{"formula": "BaNi3", "sg": "R-3m", "xc": "HSE06", "calculated band gap [eV]": 0.00}
{"formula": "intermetallic Co3Fe2Pt", "sg": "P3m1, No. 156", "xc": "PBEsol", "calculated band gap [eV]": 0.00}
{"formula": "intermetallic Ta2W3Ni", "sg": "C2, No. 5", "case": "8 GPa", "xc": "HSE06", "calculated band gap [eV]": 0.00}
{"formula": "stannite CZGeSe", "xc": "HSE06", "calculated band gap [eV]": 0.88, "measured": "Cu2ZnGeSe4 (I-4): band gap = 1.38 eV (powder, diffuse reflectance)"}